First-principles data

gold monobromide in No. 141, under an applied pressure of 6 GPa; GW (G0W0@PBE); computed energy band gap 1.5 eV
alpha-PbO2-type SnO2 in Pbcn; DFT (LDA); computed energy band gap 1.2 eV [experiment: SnO2 (Pbcn): band gap 3.74 eV (film, optical transmission)]
Pb4Nb2O9 in No. 164, under an applied pressure of 4 GPa; PBE0@PBE; computed energy band gap 3.8 eV
sinoite (disilicon dinitride oxide), +1% axial strain in the [001] direction; HSE06@PBE; computed energy band gap 6.3 eV
In3Al2NSb4 in No. 160; DFT-PBE; computed energy band gap 0.0 eV
HfVN2 in No. 123, at the lattice parameters of HfNbN2; DFT-PBEsol; computed energy band gap 0.0 eV
GaAl5N6 in No. 156; HSE06@PBE; computed energy band gap 4.8 eV
BiRuO3 in No. 161, -3.6% biaxial strain parallel to (0001); vdW-DF-cx; computed energy band gap 0.0 eV
Mn3Ge in Pm-3m, on the lattice of Ni3Ge; SCAN; computed energy band gap 0.0 eV [experiment: unstrained Mn3Ge (phase not stated): band gap 0 eV (a metal, no gap)]
W2Mo2S5Se3 in Pm, +2.4% uniaxial strain along [100]; HSE06@PBE; computed energy band gap 1.2 eV
InAlSb2 in R3m; SCAN; computed energy band gap 0.6 eV
magnesium metatitanate in No. 160; mBJ; computed energy band gap 3.6 eV [experiment: MgTiO3 (geikielite, R-3): band gap 3.7 eV]
HfNbO4 in I41/amd; DFT (LDA); computed energy band gap 0.0 eV
Ni3Pd in No. 225; revPBE; computed energy band gap 0.0 eV
Ge3Si in No. 156; PBE+D3(BJ); computed energy band gap 0.3 eV
HfTiVN3 in I4mm, +1% biaxial strain in the (001) plane; optB88-vdW; computed energy band gap 0.0 eV